Formula	Symmetry	System	Theory	Computed band gap [eV]	lab value
γ-silicon nitride	Fd-3m, no. 227	at 16 GPa	DFT (PBE)	3.49	Si3N4 (Fd-3m) at ambient pressure: band gap = 4.85 eV (powder, soft X-ray emission and absorption)
ordered Zr0.25Ti0.75O2	Cmmm, no. 65	-	HSE03	3.33	-
VReTe4	P-6m2	at 0.5 GPa	DFT (PBEsol)	0.00	-
LaNbO4	P2/c	-	DFT (PBEsol)	3.38	LaNbO4 (C2/c): optical gap = 4.35 eV (from a fit that allows for excitons, at an unstated temperature, by diffuse reflectance, on a powder)